| crystal | symmetry | case | method | result | experimental value |
|---|---|---|---|---|---|
| KSbTe2 | R-3m | - | r²SCAN+rVV10 | density 4.93 g cm⁻³; ΔE vs. competing phases -12 meV per atom; E_coh 2.79 eV/atom | - |
| CaSn4Te5 | Imm2 | (141) facet | r²SCAN+rVV10 | specific surface energy 0.4 J m⁻² | - |
| pyrite-type PtN2 | - | - | DFT (r2SCAN) | bulk modulus B 321 GPa | bulk modulus = 372 GPa (X-ray equation of state) |
| Al2O2Se | Cmc21 | - | r²SCAN+rVV10 | bulk modulus B 76 GPa | - |
| fergusonite LaNbO4 | - | - | hybrid DFT (HSE06) | computed smallest direct gap 5.44 eV; computed energy gap including spin-orbit interaction 5.37 eV | band gap = 4.35 eV (monoclinic fergusonite, powder, UV-vis diffuse reflectance), optical gap = 4.35 eV (from a fit that allows for excitons, at an unstated temperature, by diffuse reflectance, on a powder) |
| ZnMnS2 | Pmc21 | (100) facet | DFT (r2SCAN) | specific surface energy 0.6 J m⁻² | - |
| Laves phase Mg2Cu3Si | - | - | r²SCAN, from the Fermi surface | average plasma frequency ω_p 5.32 eV | - |
| MoSi2 | Pnma | - | DFT (r2SCAN) | ΔH_f -0.5 eV/atom | MoSi2 (I4/mmm): formation enthalpy = -132 kJ/mol (298 K, Knudsen effusion) |
| Mg2CdV2O8 | P21/c | - | DFT (r2SCAN) | cell volume per atom 13 Å³/atom | - |
| brownmillerite-type Sr2Fe2O5 | Ima2 | - | r²SCAN+U | ΔH_f -2.4 eV/atom | formation enthalpy = -509.6 kcal/mol (298 K) |
| Mo3Tc2Si3 | P63/mcm | - | DFT (r2SCAN) | cell volume per atom 14 Å³/atom | - |
| BaPbV2O7 | Cc | - | hybrid DFT (HSE06) | computed energy gap 4.3 eV | - |
| LaBiO4 | C2/c | - | G0W0 with spin-orbit coupling | computed energy gap 2.9 eV | - |
| BaAg6Mg2Ge4O12 | C2/m | - | DFT (r2SCAN) | density 6.56 g cm⁻³; ΔE vs. competing phases 22 meV per atom; E_coh 4.56 eV/atom; N(E_F) 0.03 per eV per atom | - |
| CdTe3 | Im-3m | - | r²SCAN+rVV10 | cell volume per atom 30 Å³/atom | - |
| BS | C2/m | (20-1) facet | r²SCAN+rVV10 | ionization energy 5.7 eV | - |